Computed values

| formula | space group | system | theory | remark | result | measured |
|---|---|---|---|---|---|---|
| tungsten tantalum telluride (WTaTe4) | - | two-dimensional (2D) nanosheet, +1.5% biaxial strain in its plane | PBEsol | - | DOS near EF (about ±0.2 eV) 0.375 states/eV per atom | - |
| lead tin selenide (PbSn4Se5) | I4/mmm, No. 139 | - | PET-OMAD-S (machine-learned potential) | - | volume 26.7 Å³/atom | - |
| cubic strontium hafnium oxide | Pm-3m, No. 221 | - | PBE+U | - | calculated E_gap 3.71 eV | band gap = 6.1 eV (cubic perovskite) |
| ordered AgCl0.25I0.75 | P3m1, No. 156 | -1% uniaxial strain along [11-20] | LDA | - | calculated lowest direct bandgap 0.750 eV | - |
| ordered CsSrCl1.5I1.5 | P-4m2, No. 115 | - | PBEsol | doubtful | harmonic mean of the directional hole effective masses 5.491 m₀ | - |
| rubidium potassium manganese fluoride (RbK2MnF7) | P4/mbm, No. 127 | - | PBE+U | - | volume 16.9 Å³/atom | - |
| SiO2 | Fd-3m | - | TPSS | - | volume 17.2 Å³/atom | volume = 15.04 Å³/atom (diffraction) |
| barium dichloride | Pnma, No. 62 | -2.25% biaxial strain in the (100) plane, other dimensions held | PBEsol | doubtful | harmonic mean of the directional hole effective masses 1.211 m₀ | - |
| MoSSe | - | sheet, +2% biaxial strain in its plane | HSE06 | - | calculated lowest direct bandgap 1.793 eV | - |
| ordered Si0.5Ge0.5 | P-6m2, No. 187 | +1.6% biaxial strain in the (0001) plane | PBE | - | volume 22.7 Å³/atom | - |
| In2NAs | R3m, No. 160 | -2% uniaxial strain along [0001] | PBEsol | - | volume 21.1 Å³/atom | - |
| ordered Hf0.5Ti0.5S2 | I-4m2, No. 119 | +1% biaxial strain in the (100) plane | r2SCAN | - | volume 22.2 Å³/atom | - |
| ordered Ba0.5Sr0.5Hf0.5Ti0.5O3 | P42/mmc, No. 131 | - | MACE-MPA-0+D3(BJ) (machine-learned potential) | - | volume 13.4 Å³/atom | - |
| titanium platinum sulfide (TiPtS4) | P2/m, No. 10 | on the lattice of HfPtS4 | PBE0 | - | calculated E_gap 1.77 eV | - |
| intermetallic Co2Ni | Cm, No. 8 | +3% uniaxial strain along [001] | r2SCAN | - | volume 10.7 Å³/atom | - |
| lanthanum yttrium copper sulfide (LaYCuS4) | I4mm, No. 107 | at 10 GPa | PBEsol | - | DOS near EF (about ±0.2 eV) 0.163 states/eV per atom | - |